DFT results

formula & space group & case & functional & remark & result & observed \\
\hline
Sc$_2$InGaO$_6$ & P$\bar{3}$m1, #164 & uniaxial strain ε = -1.5% along [11$\bar{2}$0] & GGA-PBE & - & lattice constant a 3.422 Å; lattice constant c 12.60 Å; density 4.882 g/cm³; mean distance to the nearest neighbour 2.078 Å; shortest distance from In to its first shell of neighbours 2.227 Å; longest distance from In to its first shell of neighbours 2.261 Å & - \\
B11 ZrAg & P4/nmm & -1% biaxial strain in the (100) plane & GGA-PBEsol & - & volume 19.2 Å³/atom & unstrained ZrAg (P4/nmm): volume 19.85 Å³/atom (diffraction) \\
HfZr$_2$NbO$_8$ & P$\bar{4}$m2, #115 & ε$_{biax}$ = -1% in the (110) plane & GGA-PBEsol & doubtful & density of states within about 0.4 eV of the Fermi level 0.251 states/eV per atom & - \\
TaWMo$_2$ & P2/m, #10 & - & PET-OMAD-S (machine-learned potential) & - & shear modulus (Hill average) 89.03 GPa; Young's modulus (Hill average) 238.7 GPa; Poisson's ratio (Hill average) 0.341; longitudinal speed of sound in a polycrystal 5.038 km/s; transverse speed of sound in a polycrystal 2.477 km/s; elastic Debye temperature 329.1 K & - \\